Calculated properties

Cd3SSeTe in P3m1 was studied in DFT-r2SCAN (remark: without LO-TO splitting), where its highest phonon wavenumber at q = 0 (without LO–TO splitting) equals 268 1/cm.
AlZn in Pmma, #51 was studied in BLYP (remark: doubtful: it relaxed to a cell whose proportions differ from the given one's by over 8%), where its calculated energy band gap equals 0.00 eV.
Within LAK, GaBAl4N6 in Cm is found to have a harmonic mean of the directional hole effective masses of 0.819 m_e.
A 2D sheet of ordered W0.5Mo0.5Se2 was studied in DFT-r2SCAN, where its EA equals 5.27 eV.
Within non-SCC DFTB (tight binding), SiO2 (silicon dioxide) in P6_322, #182 (+1.2% (0001) biaxial strain) is found to have a V/N of 15.0 Å3/atom. Experimentally, unstrained SiO2 (P3221) has a volume of 13.03 Å³/atom (diffraction).
ScGaO3 in P63/mmc (-1% biaxial strain in the (0001) plane) was studied in DFT-PBEsol, where its harmonic mean of the directional hole effective masses equals 1.099 m_e, its energy difference ΔE with respect to the unstrained lattice equals 2.381 meV/atom and its direction-averaged in-plane stress σip (positive for tension) equals -3.298 GPa.
Within PBE+D3(BJ), SiSe2 (silicon diselenide) in Ibam, #72 (+0.75% (100) biaxial strain) is found to have a wavenumber of the lowest-lying optical phonon at the Brillouin zone centre (negative if imaginary) of 55.85 1/cm, an orientationally averaged electronic relative permittivity εr,∞ of 5.538 and a polarization-averaged long-wavelength refractive index of 2.353.
Within DFT-HSE06, ordered Sn0.5Ge0.25Si0.25 in P2_1/m, #11 is found to have a calculated energy band gap of 0.52 eV.
cubic perovskite strontium stannate (5 GPa) was studied in DFT-PBEsol, where its electron band mass equals 0.22 m_e.
Tl2Ga2SbBi3 in Pm, #6 was studied in DFT-PBEsol, where its shortest Ga nearest-neighbour distance equals 2.809 Å and its longest Ga–X distance (X = first-shell neighbor) equals 3.035 Å.
Within DFT-r2SCAN, TaNbBi2 in Imm2 (remark: without LO-TO splitting) is found to have a highest phonon wavenumber at q = 0 (without LO–TO splitting) of 206 1/cm.
Within DFT-PBE, Sc6InAlN8 in Pmmm (-0.75% uniaxial strain along [100]) is found to have an a-axis length of 3.159 Å, a b lattice parameter of 6.343 Å, a length of lattice vector c of 9.060 Å, a density of 4.789 g/cm3, a mean nearest-neighbour distance of 2.192 Å and a shortest Al nearest-neighbour distance of 2.167 Å.
Within DFT-PBEsol, TaRhCo2 in P4/mmm, #123 (+1.5% (100) biaxial strain) is found to have a density of states within about 0.2 eV of the Fermi energy of 0.883 states/eV per atom, an average Fermi velocity of 2.960 10⁵ m/s, an energy difference ΔE with respect to the unstrained lattice of 6.889 meV/atom and a direction-averaged in-plane stress σip (positive for tension) of 5.902 GPa.
Within DFT-PBE, Si2P2O in Cmc2_1, #36 (-2% (001) biaxial strain) is found to have a harmonic mean of the directional hole effective masses of 0.707 m_e, an energy difference ΔE with respect to the unstrained lattice of 6.264 meV/atom and a direction-averaged in-plane stress σip (positive for tension) of -2.675 GPa.
Tl2SiF6 (thallium(I) hexafluorosilicate) in Fm-3m, #225 was studied in DFT-PBEsol, where its electron band mass equals 0.53 m_e.
Within SevenNet-0+D3(BJ) (machine-learned potential), HfSn3S3Se5 in Pm, #6 is found to have a V/N of 24.2 Å3/atom.